* Sr3V2O8 [R-3m]: DFT (LDA) (remark: doubtful) reciprocal of the direction-averaged inverse hole effective mass 2.027 m₀
* C42F28 [P-1]: SevenNet-0+D3(BJ) (machine-learned potential) (remark: doubtful: it relaxed to a cell whose proportions differ from the given one's by over 8%) V/N 12 Å3/atom
* CaMgRb2Sb2 [P21/m]: PET-MAD-S 1.6 (machine-learned potential) energy relative to the ordered P-4m2 structure 6.352 meV atom⁻¹
* F5OTi2 [Imm2]: BEEF-vdW V/N 15 Å3/atom
* O4TiV [Pmmm]: DFT-PBEsol magnetic moment per atom 0.2 μ_B/atom
* CsAlS2 [C2/c], -2.25% uniaxial strain along [010]: DFT-HSE06 electron effective mass 0.33 m₀
* MnNb4Ru [Pmmn]: DFT-PBEsol heat of formation -0.1 eV/atom
* CaF4Mg [Cmcm]: PET-MAD-S 1.6 (machine-learned potential) heat of formation -4.0 eV/atom
* Br4KLa [P4/mmm]: DFT-HSE06 elastic tensor component C33 32.72 GPa, elastic tensor component C44 6.26 GPa, ν (Hill average) 0.301, polycrystalline longitudinal sound velocity 3.120 km/s, shear sound speed (polycrystalline) 1.666 km/s, Debye characteristic temperature from elastic data 169.9 K
* CB4Cl6O [R3m], +1.5% shear strain between [0001] and [11-20]: rVV10 strain energy per atom 0.064 meV atom⁻¹, tangential stress 0.066 GPa
* C7H8O2Te [P-1]: HSE06+D3 calculated lowest direct band-gap energy E_dir 3.011 eV
* Se4V3 [P-1], +1.5% uniaxial strain parallel to [001]: DFT-PBEsol unit-cell edge length a 3.315 Å, b lattice parameter 6.159 Å, c-axis length 6.748 Å, ρ_calc 6.486 g cm⁻³, average nearest-neighbor distance 2.456 Å, shortest bond length from V to its first coordination sphere 2.412 Å
* BiNa2S2ScSe2 [P2/m]: v2-sregTM calculated lowest direct band-gap energy E_dir 1.959 eV
* YbVO4 [I41/amd]: DFT-PBEsol bulk modulus K 153 GPa; vs expt.: bulk modulus = 141 GPa (powder, high-pressure X-ray diffraction in methanol-ethanol)
* BaHgZn2 [R3m]: r2SCAN+SOC heat of formation -0.3 eV/atom
* Nb2AlC MAX phase [P63/mmc]: AM05 D(E) averaged from about 0.2 eV below to about 0.2 eV above EF 0.398 states/eV per atom
* Al2As2In3P3 [R3m], under biaxial strain of -2.4% in the (0001) plane: DFT-r2SCAN reciprocal of the direction-averaged inverse hole effective mass 0.238 m₀, strain energy per atom 14.12 meV atom⁻¹, mean biaxial stress (tension positive) -3.952 GPa
* GeSi3W2 [Cm]: TPSS D(E) averaged from about 0.2 eV below to about 0.2 eV above EF 0.099 states/eV per atom
* Au2Ni [C2/m], at 4 gigapascals: DFT-HSE06 magnetic moment per atom 0.3 μ_B/atom
* Ni6Al5Pb [Cmmm]: optB86b-vdW D(E) averaged from about 0.4 eV below to about 0.4 eV above EF 0.407 states/eV per atom
* CuIn2NiRh [P3m1], at 3 gigapascals: BEEF-vdW V/N 17 Å3/atom
* C16H4F6P2Se2 [P-1]: r2SCAN+D3(BJ) reciprocal of the direction-averaged inverse hole effective mass 2.345 m₀
* C5Ge7Si4 [Pm]: SOGGA D(E) averaged from about 0.4 eV below to about 0.4 eV above EF 0.212 states/eV per atom
* CoLa2N3 [Immm]: DFT-PBEsol (remark: without LO-TO splitting) highest Γ-point phonon frequency 528 cm-1
* PdTa6V2 [Immm], +1.5% uniaxial strain parallel to [010]: DFT-HSE06 calculated energy gap 0.0 eV
* Fe2GaSi [P4/mmm]: DFT-PBEsol heat of formation -0.4 eV/atom
* Cu7Pd2 [P-31m]: EAM (force field) modulus of rigidity (Hill average) 29.85 GPa, VRH Young's modulus 83.08 GPa, elastic tensor component C11 186.9 GPa, elastic tensor component C12 106.3 GPa, elastic tensor component C13 90.13 GPa, elastic tensor component C33 206.1 GPa
* C4MoNb2Ta [Cm], +1.8% shear deformation between [100] and [010]: HSEsol D(E) averaged from about 0.2 eV below to about 0.2 eV above EF 0.191 states/eV per atom, strain energy per atom 3.195 meV atom⁻¹, tangential stress 5.253 GPa
* Hf3Ru4Zn [R-3m], under biaxial strain of +3% in the (0001) plane, other dimensions fixed: DFT-HSE06 D(E) averaged from about 0.2 eV below to about 0.2 eV above EF 0.371 states/eV per atom, strain energy per atom 39.30 meV atom⁻¹, mean biaxial stress (tension positive) 12.32 GPa
* AlAu5Zn4 [P4/mmm]: HSE12+SOC calculated energy gap 0.0 eV
* Sn2Sb2Te3S2 [Cm], -4.5% biaxial strain in the (100) plane: DFT-PBEsol strain energy per atom 43.16 meV atom⁻¹, mean biaxial stress (tension positive) -5.244 GPa
* CTe2 [Pbcn], at 0.5 GPa: rVV10 V/N 32 Å3/atom